Calculated properties

(11-20)-oriented In5As2Sb3 surface (R3m, no. 160), 9.0 Å thick by DFT-PBEsol -> calculated Eg (direct) 0.757 eV [measured: bulk InAs0.4Sb0.6 (alloy, F-43m): optical gap = 0.1 eV (298 K, approximate composition of gap minimum; may be raised by Moss-Burstein shift, optical absorption)]
HfO2 (P42/nmc), (100) surface, 7.2 Å film by DFT-PBE -> CBM depth below vacuum 2.09 eV [measured: HfO2 (phase not stated): electron affinity = 2.7 eV]
B20 cobalt monosilicide (P2_13, no. 198) by DFT-r2SCAN (remark: doubtful: it includes the strain energy of another functional's geometry) -> formation energy from the elements -0.48 eV per atom [measured: formation enthalpy = -100.4 kJ/mol (298 K)]
(100)-oriented orthorhombic silver indium disulfide surface, 10.5 Å thick by DFT-r2SCAN -> calculated band gap 1.22 eV [measured: bulk AgInS2 (Pna21): band gap = 1.94 eV (powder, diffuse reflectance)]
(10-10)-oriented ScInGa2O6 surface (P-3m1, no. 164), 5.7 Å thick by PBE+rVV10L -> CBM depth below vacuum 4.57 eV
(100)-oriented Pd2GeSi surface (Pmn2_1, no. 31), 5.2 Å thick by DFT-PBEsol -> avg. NN distance rNN 2.408 Å, distance between the top and bottom atomic planes of the slab 3.317 Å, shortest nearest-neighbor distance 2.368 Å
Ge3Si3N8 (Pm, no. 6), neutral nitrogen vacancy (V_N) (site 5 of 8), 28-atom supercell, referenced to the pure elements by PET-OMat-S (machine-learned potential) -> ΔEf 4.86 eV
WSnS4 (Imma, no. 74) by DFT-r2SCAN -> mean atomic volume 22.9 A^3/atom
MnBi (P63/mmc), (11-20) surface, 6.3 Å film by DFT-PBEsol -> avg. NN distance rNN 2.787 Å, distance between the top and bottom atomic planes of the slab 4.257 Å, shortest nearest-neighbor distance 2.746 Å
alpha-tin(II) oxide, fluorine-on-oxygen substitution (F_O), on 1 of 16 sublattice sites by PBE+D3(BJ) -> unit cell dimension a 3.837 Å, lattice constant c 4.685 Å, average distance from the dopant site to its 4 nearest neighbors 2.398 Å, relative change in volume per atom -1.175 %
rhombohedral BiAlO3 (R3c) by DFT-PBEsol -> unit cell dimension a 5.363 Å, lattice constant c 13.25 Å [measured: a = 5.375, c = 13.393 Å (trigonal)]
LaCo2B2 (I4/mmm, no. 139) by PET-OMAD-S (machine-learned potential) -> mean atomic volume 12.8 A^3/atom
Pt2Al3 (P-3m1, no. 164), neutral platinum vacancy (V_Pt), 45-atom supercell by r2SCAN+D3(BJ) -> DOS near EF (about ±0.4 eV) 0.194 states/eV per atom
TaMoSSe3 (P3m1, no. 156) by r2SCAN+rVV10 (remark: doubtful) -> DOS near EF (about ±0.4 eV) 0.339 states/eV per atom
ScVTe10 (Amm2, no. 38), sheet, 2-layer by PBE+D3(BJ) -> calculated band gap 0.00 eV
anatase-type tin(IV) oxide by DFT-PBE -> calculated Eg (direct) 1.726 eV [measured: SnO2 (rutile, P42/mnm): band gap = 3.5 eV]